{"formula": "Ru₂FeAl", "sg": "Fm3̄m, #225", "case": "-1.6% (110) biaxial strain", "xc": "LDA", "remark": "not the ground state", "mean atomic volume [Å^3/atom]": 12.2}
{"formula": "Sc₅IrIn₄", "sg": "P4/mmm, #123", "case": "+1% (001) biaxial strain", "xc": "r2SCAN", "mean atomic volume [Å^3/atom]": 21.4}
{"formula": "Ru2Co3Si10", "sg": "R-3m", "case": "at 5 GPa", "xc": "r2SCAN", "mean atomic volume [Å^3/atom]": 13.1}
{"formula": "CoNi", "sg": "Pmma, #51", "case": "under 5 GPa pressure", "xc": "LDA", "mean atomic volume [Å^3/atom]": 9.9}
{"formula": "K₂LiMoO₃F₃", "sg": "R3, #146", "xc": "HSE06", "mean atomic volume [Å^3/atom]": 15.4}
{"formula": "Au₃Ag₄Cu₂Sb₃", "sg": "P3m1, #156", "xc": "PBEsol", "mean atomic volume [Å^3/atom]": 18.4}
{"formula": "Sc₂MnNi₃", "sg": "Cmmm, #65", "xc": "PBEsol", "mean atomic volume [Å^3/atom]": 14.0}
{"formula": "In₄BN₄As", "sg": "R3m, #160", "case": "under 1 GPa pressure", "xc": "PET-MAD-S 1.6 (machine-learned potential)", "mean atomic volume [Å^3/atom]": 15.8}
{"formula": "Cd4SnS3Se2", "sg": "I4/mmm", "case": "at 1 GPa", "xc": "LDA", "mean atomic volume [Å^3/atom]": 20.9}
{"formula": "discandium carbide", "sg": "P3̄m1, #164", "case": "under 16 GPa pressure", "xc": "LAK", "mean atomic volume [Å^3/atom]": 15.9}
{"formula": "Rh2Sn3Pb", "sg": "Fmm2", "xc": "rMS-RPBEl", "mean atomic volume [Å^3/atom]": 20.2}
{"formula": "zinc titanium nitride", "sg": "P3m1, #156", "xc": "PET-OMat-S (machine-learned potential)", "mean atomic volume [Å^3/atom]": 10.9}
{"formula": "C22H32Te4", "sg": "P-1", "xc": "r2SCAN+D3(BJ)-ATM", "mean atomic volume [Å^3/atom]": 10.4}
{"formula": "Mo4Au3O12", "sg": "Im-3", "xc": "r2SCAN", "mean atomic volume [Å^3/atom]": 11.9}
{"formula": "KSb", "sg": "P2₁/c, #14", "xc": "PET-OMAD-S (machine-learned potential)", "mean atomic volume [Å^3/atom]": 37.2, "experimental value": "volume 37.39 Å³/atom (diffraction)"}
{"formula": "Mo3RuCN", "sg": "Imm2", "case": "-1% uniaxial strain along [100]", "xc": "PBEsol", "mean atomic volume [Å^3/atom]": 11.7}
{"formula": "Sr₂CuO₂I", "sg": "R3̄m, #166", "xc": "r2SCAN", "mean atomic volume [Å^3/atom]": 24.1}
{"formula": "sulphur", "sg": "I4/mmm, #139", "xc": "rVV10", "mean atomic volume [Å^3/atom]": 22.8, "experimental value": "S (Fddd): volume 25.78 Å³/atom (diffraction)"}
{"formula": "silver aluminium telluride", "sg": "I4̄2d, #122", "case": "under 3 GPa pressure", "xc": "LDA", "mean atomic volume [Å^3/atom]": 27.8, "experimental value": "AgAlTe2 (I-42d) at ambient pressure: volume 29.31 Å³/atom (diffraction)"}
{"formula": "BaTi2HfO6", "sg": "P4/mmm", "xc": "SevenNet-0 (machine-learned potential)", "mean atomic volume [Å^3/atom]": 12.2}
{"formula": "CdHg₄SeTe₄", "sg": "Imm2, #44", "case": "-3% (001) biaxial strain", "xc": "Stillinger-Weber (force field)", "mean atomic volume [Å^3/atom]": 31.7}
{"formula": "WCoGe", "sg": "Pnma, #62", "xc": "MACE-MPA-0 (machine-learned potential)", "mean atomic volume [Å^3/atom]": 13.3}
{"formula": "RhRu₅", "sg": "Cmmm, #65", "xc": "HSE06", "mean atomic volume [Å^3/atom]": 13.3}
{"formula": "RhPd", "sg": "I4₁/amd, #141", "case": "uniaxial strain ∥ [001]: +3%", "xc": "TM", "mean atomic volume [Å^3/atom]": 14.3}
{"formula": "In5GaN5As", "sg": "Cm", "case": "+1% biaxial strain in the (001) plane", "xc": "r2SCAN", "mean atomic volume [Å^3/atom]": 16.7}
{"formula": "Hf₇Ru", "sg": "I4/mmm, #139", "xc": "r2SCAN", "mean atomic volume [Å^3/atom]": 20.5}
{"formula": "HgZn₄S₂Te₃", "sg": "Cm, #8", "xc": "r2SCAN", "mean atomic volume [Å^3/atom]": 25.9}
{"formula": "SnPb₂STe₂", "sg": "Imm2, #44", "xc": "PBEsol", "mean atomic volume [Å^3/atom]": 30.0}
{"formula": "BeHgGe₂As₄", "sg": "Aem2, #39", "xc": "PBEsol", "mean atomic volume [Å^3/atom]": 22.4}
{"formula": "strontium dioxide", "sg": "I4/mmm, #139", "xc": "r2SCAN", "mean atomic volume [Å^3/atom]": 13.9, "experimental value": "volume 13.76 Å³/atom (diffraction)"}
{"formula": "Be₃Zn₃S₄Te₂", "sg": "P3m1, #156", "case": "+0.75% (0001) biaxial strain", "xc": "r2SCAN", "mean atomic volume [Å^3/atom]": 19.9}
{"formula": "Co2PtTiGe", "sg": "Amm2", "case": "at 6 GPa", "xc": "PBEsol", "mean atomic volume [Å^3/atom]": 14.4}